DFT results

crystal & space group & method & remark & E$_f$ [eV/atom] & observed \\
\hline
ZnSrOTe & P6$_3$mc & SCAN & - & -1.8 & - \\
Zr$_2$GeC & R$\bar{3}$m & DFT (LDA) & - & -0.9 & - \\
In5Ga2Sb3As4 & R3m & DFT-PBEsol & - & -0.1 & - \\
Au3Pd & P63/mmc & hybrid DFT (HSE06) & - & -0.1 & Au3Pd (alloy, Fm-3m): formation enthalpy = -32 kJ/mol, or -0.082 eV/atom (298 K, direct reaction calorimetry) \\
CsTlInNbTe4 & I222 & DFT (r2SCAN) & - & -0.6 & - \\
NbW$_2$Sb & P4$_2$/mmc & hybrid DFT (HSE06) & doubtful: it includes the strain energy of another functional's geometry & 0.1 & - \\
Al$_2$BaS$_4$ & I422 & PET-MAD-S 1.6 (machine-learned potential) & - & -1.8 & - \\
BiZn$_3$Ca$_3$P$_2$H$_3$ & R3 & DFT-PBEsol & - & -0.6 & - \\